First-principles data

AgIn3As2Se2 in P-4m2
functional: HSE06 with spin-orbit coupling where it matters, averaged at 300 K, over all directions
average effective mass of holes with the HSE06 hybrid functional: 0.61 m_e

orthorhombic Ruddlesden–Popper La$_{4}$Ni$_{3}$O$_{10}$ in Cmce
functional: r²SCAN
mass density: 7.15 g/cc
signed distance to the hull of all other phases (positive above): -2 meV atom⁻¹
atomisation energy per atom: 6.11 eV/atom
Fermi-level density of states: 0.11 per eV per atom
expt.: La4Ni3O10 (Fmmm): density = 7.16 g/cm³ (powder, 298 K, from literature cell parameters, X-ray density)

La$_{3}$SiBr$_{3}$ in Pm$\bar{3}$m
functional: r²SCAN+rVV10
magnetic moment: 0.0 μB/atom

(3 3 1) ordered Hg$_{0.25}$Cd$_{0.75}$Te surface in P$\bar{4}$3m
functional: r²SCAN+rVV10
γ$_{surf}$: 0.4 J/m2

NiPtSi$_{2}$ in P2$_{1}$/m, V$_{\mathrm{Pt}}$[0] center
functional: r²SCAN
net magnetic moment of the vacancy supercell relative to the pristine supercell: 0.00 Bohr magnetons

AlZr$_{3}$N$_{2}$ in P6$_{3}$/mmc
functional: r²SCAN
mass density: 6.11 g/cc
signed distance to the hull of all other phases (positive above): 47 meV atom⁻¹
atomisation energy per atom: 6.48 eV/atom
Fermi-level density of states: 0.39 per eV per atom

CuGe12Si16Sb3 in P1
functional: r²SCAN
bulk modulus: 79 GPa

Hf4ON in P21/c, (21-1) surface
functional: r²SCAN
E$_{vac}$ − E$_{F}$: 3.2 eV

Hf$_{2}$Co$_{2}$Ga in Immm
functional: r²SCAN
volume per atom: 16 Å³ per atom

ThCo2Ge2 in I4/mmm, no spin
functional: r²SCAN
calculated band-gap energy: 0.0 eV

Y2Ir3Si5 in Ibam, (101) surface
functional: LDA
E$_{vac}$ − E$_{F}$: 4.5 eV

Na2TiTeO6 in R3
functional: HSE06
volume per atom: 12 Å³ per atom

(0 1 0) TiSnO$_{4}$ surface in Cmmm
functional: r²SCAN+rVV10
remark: the crystal distorts in a learned potential
CBM depth below vacuum (semi-local functional): 5.29 eV
ionization energy (IE) calculated with a semilocal XC functional: 7.51 eV

Ca2Rh3Al in R-3m
functional: r²SCAN
modulus of rigidity: 46 GPa
Young's modulus of elasticity: 122 GPa

(1 0 $\bar{1}$) MgTeO$_{4}$ surface in P2/c
functional: r²SCAN
γ$_{surf}$: 1.1 J/m2

NbTe$_{3}$ in Cmcm
functional: r²SCAN+D4
bulk modulus: 40 GPa

(2 1 0) MgIn$_{2}$GeN$_{4}$ surface in Pmn2$_{1}$
functional: r²SCAN+rVV10
γ$_{surf}$: 1.8 J/m2

ordered Ba$_{0.5}$Ca$_{0.5}$Sb$_{2}$ in Pm
functional: r²SCAN+rVV10
bulk modulus: 37 GPa

ThPb$_{3}$ in Pm$\bar{3}$m
functional: r²SCAN
volume per atom: 29 Å³ per atom
expt.: volume = 28.68 Å³/atom (diffraction)

CoTiO$_{3}$ in R$\bar{3}$, temperature: 300
functional: r²SCAN
4-phonon to total scattering rate ratio for heat-carrying modes (phonon BTE, r2SCAN, 300 K): 5.6 %
Λ$_{50}$ at 300 K (phonon BTE, r2SCAN): 49.3 nm

ZrTa$_{3}$C$_{4}$ in I4/mmm
functional: LDA
volume per atom: 11 Å³ per atom

CrGeS$_{3}$ in R$\bar{3}$
functional: r²SCAN+rVV10
largest atomic magnetic moment: 2.75 Bohr magnetons
magnetisation μ$_{0M}$: 0.00 T
energy of the lowest non-ferromagnetic order relative to the ferromagnetic state: -3 meV per magnetic atom

Rb$_{2}$MnF$_{4}$ in I4/mmm
functional: r²SCAN+U
bulk modulus: 45 GPa

Cd$_{3}$Te$_{2}$S in P3m1, Ga$_{\mathrm{Cd}}$ center
functional: a hydrogen-like model (on r²SCAN+rVV10's band mass)
remark: a hydrogen-like estimate
donor ionisation energy (E$_{C}$ − E$_{D}$): 0.02 eV
deepest defect level measured from the nearest band edge: 0.02 eV

LaGe$_{3}$ in R$\bar{3}$m
functional: r²SCAN+rVV10
mass density: 6.84 g/cc
signed distance to the hull of all other phases (positive above): 83 meV atom⁻¹
atomisation energy per atom: 4.61 eV/atom
Fermi-level density of states: 0.41 per eV per atom

Hf$_{4}$GaC$_{2}$ in Cmcm, He$_{\mathrm{i}}$ center
functional: r²SCAN
remark: in a cell of 28 atoms
single-atom helium binding energy in the host: -2.72 eV
relaxation volume Ω$_{rel}$ of an interstitial helium atom: 2.7 Å³

CuFeO$_{3}$ in R$\bar{3}$
functional: r²SCAN+U+rVV10
volume per atom: 10 Å³ per atom

Ga$_{5}$As$_{3}$Se$_{3}$ in Pmm2
functional: r²SCAN
volume per atom: 24 Å³ per atom

CrTi$_{2}$O$_{6}$ in P$\bar{3}$1m
functional: r²SCAN+U+rVV10
modulus of rigidity: 129 GPa
Young's modulus of elasticity: 325 GPa

NaSr$_{8}$Mn$_{15}$Sb$_{16}$ in Cm
functional: r²SCAN+rVV10
volume per atom: 28 Å³ per atom

Ni$_{2}$Te$_{3}$O$_{8}$ in C2/c
functional: r²SCAN
magnetic moment: 0.0 μB/atom

(1 1 1) ZrZn$_{2}$Ge surface in P4/mmm
functional: r²SCAN
γ$_{surf}$: 1.2 J/m2